{"formula": "Li2GeTeO6", "sg": "R3", "case": "fixed Li2ZrTeO6 cell", "xc": "PBE", "remark": "doubtful", "mean high-frequency relative permittivity": 5.476, "long-wavelength refractive index n_∞ averaged over polarisation directions": 2.340}
{"formula": "alpha-cristobalite silica", "sg": "P41212", "xc": "PET-OMat-S+D3(BJ) (machine-learned potential)", "elastic stiffness c44 [GPa]": 67.40, "measured": "C44 67.2 GPa (Brillouin scattering)"}
{"formula": "AlCrTiC", "sg": "P-3m1", "case": "+1% biaxial strain parallel to (0001)", "xc": "PBE", "V/N [Å³/atom]": 12.6}
{"formula": "Zn3Cd2MgO6", "sg": "P3m1", "xc": "HSE06@PBE", "calculated energy band gap [eV]": 1.44}